Calculated properties

Compound	Space group	Case	Theory	Remark	Result	measured
CoIr3Ge2Si2	No. 99	-	PET-OMat-S (machine-learned potential)	-	volume 14.2 Å³/atom	-
SbBN2	No. 160	(0001) plane strained biaxially by -2.4%	r2SCAN	-	calculated band gap 0.00 eV	-
Mn2SeTe	P-6m2	-	PET-OMat-S (machine-learned potential)	-	shear modulus (Hill average) 20.97 GPa; Young's modulus (Hill average) 51.29 GPa; elastic constant C11 58.05 GPa; elastic constant C12 16.19 GPa; elastic constant C13 17.50 GPa; elastic constant C33 59.41 GPa	-
Mo4S4SeTe3	P3m1	-0.5% biaxial strain in the (0001) plane	rev-vdW-DF2	-	lattice constant a 3.303 Å; lattice constant c 26.19 Å; density 6.533 g/cm³; mean distance to the nearest neighbour 2.507 Å; shortest distance from S to its first shell of neighbours 2.419 Å; longest distance from S to its first shell of neighbours 2.432 Å	-
RbLiTa2O6	Pmm2	+2% uniaxial strain along [100], other dimensions held	PBEsol	-	calculated band gap 2.04 eV	-
wurtzite AlSb	P63mc	+2.4% biaxial strain in the (0001) plane, other dimensions held	PBE	-	calculated smallest direct gap 0.675 eV	unstrained AlSb (cubic): smallest direct gap = 2.3 eV (4.2 K, at the Γ point)
FeNi5	No. 164	-	PBE	-	density of states within about 0.2 eV of the Fermi level 1.375 states/eV per atom; spin polarisation near the Fermi level -74.63 %; largest spin moment on one atom 2.521 μB	-
ordered Sn0.25Ge0.75	No. 12	-	GFN1-xTB (tight binding)	-	volume 26.0 Å³/atom	-
Pd6GeSi2	No. 174	P = 9 GPa	PW91	-	calculated band gap 0.00 eV	-
Pb2Ge3C5	No. 5	-	MACE-MPA-0 (machine-learned potential)	-	formation energy 0.82 eV/atom	-
BaPb2As2O8	No. 1	+2% (010) biaxial strain, out-of-plane dimension fixed	PBE	-	hole mass (harmonic mean over directions) 1.876 m_e; energy relative to the unstrained cell 4.491 meV/atom; mean in-plane stress, positive in tension 2.047 GPa	-
ordered Sn0.5Ge0.5O2	No. 216	-	MACE-MPA-0 (machine-learned potential)	-	volume 25.5 Å³/atom	-
FePtNi2	No. 187	+2.4% axial strain in the [1-100] direction	EAM (force field)	-	volume 11.9 Å³/atom	-
Cu7Zn	No. 10	-	PET-OMAD-S (machine-learned potential)	-	volume 11.6 Å³/atom	-
Ti4Co5Ni	No. 123	uniaxial [100] strain of +2.4%, laterally clamped	EAM (force field)	-	energy relative to the unstrained cell 3.585 meV/atom; uniaxial stress, positive in tension 3.389 GPa	-
Zn2SeTe	Pmmm	-	PET-OMat-S (machine-learned potential)	-	formation energy -0.25 eV/atom	-
Ti4CN3	Pmmm	-	LDA	doubtful: it includes the strain energy of another functional's geometry	formation energy -1.95 eV/atom	-
ordered Hf0.75Ti0.25SSe	No. 156	-	r2SCAN0	-	calculated smallest direct gap 1.798 eV	-
Ag2BaSnS4	No. 12	-	PET-OMat-S (machine-learned potential)	-	volume 24.3 Å³/atom	Ag2BaSnS4 (I222): volume = 24.78 Å³/atom (diffraction)
ordered Hf0.5Zr0.5Mn2	No. 186	without spin polarization	PBEsol	-	density of states within about 0.4 eV of the Fermi level 1.326 states/eV per atom; energy relative to the ferromagnetic start 1.99 meV per Mn atom	-
Ga6As2PSb3	No. 157	-	r2SCAN	-	density of states within about 0.4 eV of the Fermi level 0.030 states/eV per atom	-
ordered GaP0.5As0.5	No. 156	-	HSEsol	-	calculated smallest direct gap 1.851 eV	GaP0.5As0.5 (alloy, F-43m): smallest direct gap = 2.04 eV (polycrystal, 1e+17 carriers per cm³, 300 K, electroreflectance)
CrAl5	No. 182	-	MACE-MPA-0 (machine-learned potential)	without LO-TO splitting	highest zone-center phonon 301 cm-1	-
TaS2	-	nanosheet, strained +1% along both in-plane axes	PBE	-	density of states within about 0.2 eV of the Fermi level 0.778 states/eV per atom; energy relative to the unstrained cell 3.121 meV/atom; mean in-plane stress, positive in tension 1.507 N/m	-
tetragonal ZrO2	-	+2% axial strain in the [001] direction	PBEsol	-	volume 11.3 Å³/atom	unstrained ZrO2 (P42/nmc): volume = 11.16 Å³/atom (diffraction)
NiTeSe	No. 156	+1% axial strain in the [0001] direction	PW91	-	volume 20.8 Å³/atom	-
ordered Cd0.5Zn0.5O	No. 160	-	PET-OMat-S (machine-learned potential)	-	shear modulus (Hill average) 28.19 GPa; Young's modulus (Hill average) 77.45 GPa; elastic constant C11 140.8 GPa; elastic constant C12 74.90 GPa; elastic constant C13 76.73 GPa; elastic constant C33 193.8 GPa	-
PtPdSe2S2	-	nanosheet, strained +1.6% along both in-plane axes	GLLB-SC	-	hole mass (harmonic mean over directions) 0.919 m_e	-
SnWO5	No. 6	(001) plane strained biaxially by +0.8%	r2SCAN	-	calculated band gap 0.91 eV	-
NbW3S2Se6	No. 6	-	GFN1-xTB (tight binding)	-	lowest optical phonon at the zone centre (negative if imaginary) 21.39 cm⁻¹	-
Lu2In3Sn3	Pmm2	-	PBE	-	volume 25.1 Å³/atom	-
NbMo2ReS8	No. 187	(0001) plane strained biaxially by -2.25%	PBEsol	-	density of states within about 0.4 eV of the Fermi level 0.405 states/eV per atom; largest spin moment on one atom 0.000 μB	-